Calculated properties

| Crystal | Symmetry | System | observed | Theory | Remark | Result |
|---|---|---|---|---|---|---|
| Hf2CrN3 | C2/c | - | - | LDA | - | net magnetic moment μ 0.29 Bohr magnetons per atom |
| TiFeLa$_2$O$_6$ | P4/mmm, tetragonal | - | - | PBEsol | - | E$_f$ -2.95 eV per atom |
| rosiaite-type nickel antimonate | P$\bar{3}$1m, trigonal | - | - | WC | - | net magnetic moment μ 0.22 Bohr magnetons per atom |
| B$_6$NP$_3$Sb$_2$ | P3m1, trigonal | - | - | PBEsol | - | density of states within about 0.4 eV of the Fermi energy 0.059 states/eV per atom |
| TiHf$_2$GeO$_8$ | P2, monoclinic | +0.75% uniaxial strain along [001] | - | PBEsol | - | E$_{strained}$ − E$_{unstrained}$ 0.207 meV atom⁻¹; uniaxial tensile stress (negative in compression) 0.817 GPa |
| Nb$_2$TaBaO$_6$ | Amm2, orthorhombic | - | - | MACE-MPA-0 (machine-learned potential) | - | B$_0$ 151 GPa |
| ZrO2 | P42/nmc | - | band gap 5.8 eV (tetragonal) | PBE0@PBE | - | computed band gap E$_g$ 6.80 eV |
| Al$_3$InN$_4$ | P3m1, trigonal | at 10 GPa | - | PBEsol | - | lattice parameter a 3.152 angstrom; cell length c 10.30 angstrom; mass per unit volume 4.719 g/cm3; average distance from each atom to its closest neighbor 1.885 angstrom; shortest N–neighbor distance in the first coordination shell 1.844 angstrom; maximum distance from N to its first-shell neighbors 2.040 angstrom |
| wurtzite cadmium telluride | - | +1% biaxial strain in the (11-20) plane | unstrained CdTe (F-43m): volume 34.01 Å³/atom (diffraction) | PBEsol | - | cell volume per atom 34.6 Å^3/atom |
| MgZnHf2O6 | R3 | - | - | r²SCAN+rVV10 | - | lowest optical phonon frequency at Γ (imaginary shown as negative) 119.4 cm⁻¹ |
| manganese metagermanate (MnGeO$_3$) | R3c, rhombohedral | at 7.5 GPa | - | mBJ | not the ground state | net magnetic moment μ 1.00 Bohr magnetons per atom |
| VSnS$_4$ | - | 2D slab | - | r2SCAN | - | density of states within about 0.2 eV of the Fermi energy 0.203 states/eV per atom; spin polarization near E$_F$ 94.63 %; max. atomic spin moment m$_s$ 1.063 Bohr magnetons |
| Sc$_2$CCl$_2$ | P$\bar{3}$m1, trigonal | on the lattice of Ti2CCl2 | - | HSEsol | - | computed band gap E$_g$ 1.12 eV |
| NiPtCo$_2$Si$_4$ | Pm, monoclinic | +1% biaxial strain in the (010) plane | - | vdW-DF-C09 | - | cell volume per atom 12.6 Å^3/atom |
| In$_2$CO | P$\bar{6}$m2, hexagonal | - | - | SevenNet-l3i5 (machine-learned potential) | - | elastic tensor component C$_{44}$ 56.07 GPa; Hill-averaged Poisson ratio 0.329; longitudinal sound speed in the polycrystalline material 5.008 km/s; isotropic aggregate V$_S$ 2.531 km/s; Debye temperature (elastic) 337.0 K |
| MoW$_2$Si$_6$ | C222, orthorhombic | -0.8% biaxial strain in the (100) plane | - | PET-MAD-S 1.6 (machine-learned potential) | - | cell volume per atom 13.1 Å^3/atom |
| trigonal Te | P3121 | -4.5% uniaxial strain along [1-100], other dimensions held | unstrained Te (P3121): highest zone-centre phonon 141.2 cm⁻¹ (powder, Raman) | PBE+D3(BJ) | without LO-TO splitting | highest phonon wavenumber at q = 0 (without LO–TO splitting) 131 cm⁻¹ |
| Pb$_4$S$_2$SeTe | Pm, monoclinic | - | - | MS2 | doubtful | CBM effective mass 0.94 m₀ |
| NiNa$_2$Cl$_4$ | I4$_1$/amd, tetragonal | +1.5% biaxial strain in the (001) plane | - | PBEsol | - | cell volume per atom 22.8 Å^3/atom |
| cubic perovskite strontium chromite | Pm$\bar{3}$m, cubic | - | SrCrO3 (tetragonal perovskite, P4/mmm): ordered moment 0.8 μB (for Cr, minority tetragonal phase) | PBEsol | - | G$_H$ 113.0 GPa; Young's modulus (Voigt–Reuss–Hill average) 283.7 GPa; max. atomic spin moment m$_s$ 1.549 Bohr magnetons; Hill-averaged Poisson ratio 0.256; longitudinal sound speed in the polycrystalline material 7.738 km/s; isotropic aggregate V$_S$ 4.434 km/s |
| arsenic trioxide (As$_2$O$_3$) | Pccn, orthorhombic | - | - | PBEsol | doubtful | unit-cell edge length b 12.37 angstrom |
| ZnCu$_2$Ni | P4/mmm, tetragonal | - | volume 12.01 Å³/atom (diffraction) | PBE | - | cell volume per atom 12.1 Å^3/atom |
| Zn$_3$CaO$_4$ | Amm2, orthorhombic | +1% biaxial strain in the (010) plane | - | rigid-ion Morse (force field) | - | cell volume per atom 13.9 Å^3/atom |
| MoHfS$_4$ | P$\bar{4}$m2, tetragonal | - | - | PBEsol | doubtful | density of states within about 0.2 eV of the Fermi energy 0.302 states/eV per atom; max. atomic spin moment m$_s$ 1.347 Bohr magnetons |